First-principles data

Sc3MgNi4 (space group R-3m) / r2SCAN / volume: 15.1 Å³/atom
HfMgO₃ (space group R3c) / PBE0 / volume: 11.4 Å³/atom
sphalerite ZnTe / r2SCAN / volume: 28.6 Å³/atom; vs experimental value: volume 28.22 Å³/atom (diffraction)
GaCd₂AgO₄ (space group I-42m) / HSE06 / volume: 15.0 Å³/atom
TaZrSi (space group Pnma) / r2SCAN / volume: 17.9 Å³/atom
Co₃Y₂ (space group Cmce), no spin / r2SCAN+rVV10 / volume: 16.7 Å³/atom
In₃Te (space group Imma) / r2SCAN+rVV10 / volume: 28.4 Å³/atom
Nd2N (space group R-3m) / rev-vdW-DF2 / volume: 23.8 Å³/atom
IrLa₅S₄ (space group I4/mmm) / r2SCAN / volume: 25.9 Å³/atom
PdCs₂C₂ (space group P-3m1) / r2SCAN / volume: 29.5 Å³/atom; vs experimental value: volume 29.02 Å³/atom (diffraction)
ilmenite-type NbLiO₃ / HSE06 / volume: 11.2 Å³/atom; vs experimental value: volume 11.26 Å³/atom (diffraction)
MgAg3Ga (space group P21/c) / r2SCAN / volume: 17.3 Å³/atom
Y3Pd4 (space group R-3) / r2SCAN / volume: 20.6 Å³/atom
InAsSe₃ (space group Cmc2₁) / HSE06+D3 / volume: 23.3 Å³/atom
MoLi₅Br₈ (space group Cmmm) / r2SCAN+U / volume: 23.7 Å³/atom
2H-TaLiS₂ (space group P6₃/mmc) / r2SCAN+rVV10 / volume: 15.5 Å³/atom